formula	space group	case	measured	method	computed band gap [eV]
trigonal La₃YO₆	P3m1, No. 156	-	-	HSE	5.40
zircon-type LuPO₄	-	at 6 GPa	LuPO4 (I41/amd) at ambient pressure: band gap = 8.27 eV (approximate)	HSEsol	8.19
NaBa4AuC2O10	I-42m	at 12 GPa	-	GGA-PBEsol	2.77
tetragonal AgZn₂InSe₄	I-42m, No. 121	-	-	PBEsol+D3(BJ)	0.57
HfW4Se10	P-3m1	-	-	LDA	0.00
rhombohedral HfSi₃C₄	R3m, No. 160	-	-	r2SCANh	2.03
AuIn2	P4/mmm	on the lattice of PdIn2	unstrained AuIn2 (Fm-3m): band gap = 0 eV (a metal, no gap)	AM05	0.00
tetragonal Zr₂PdSb₃	P-4m2, No. 115	-1.5% biaxial strain in the (001) plane	-	HSE	0.00